DFT results

According to r2SCAN+D3(BJ), ordered Ge0.5Si0.5C (space group P-6m2) (+1% uniaxial strain along [0001]) has a lowest optical phonon at the zone centre (negative if imaginary) of 44.49 cm⁻¹, a mean electronic relative permittivity of 7.570 and a long-wavelength refractive index (mean over directions) of 2.751.

According to CHGNet 0.3.0 (machine-learned potential), MnS (space group Fm-3m) (remark: not the ground state) has a volume of 17.1 Å³/atom. As measured, it has a volume of 17.82 Å³/atom (diffraction).

At the r2SCAN level, AlB2-type ScB2 (-1.5% uniaxial strain along [1-100]) shows a lowest optical phonon at the zone centre (negative if imaginary) of 417.9 cm⁻¹.

According to PBEsol, AuPdSnBi (space group P3m1) (on the lattice of AuCuSnBi) has a resistivity times mean free path, ρλ (along c) of 13.58 10⁻¹⁶ Ω m².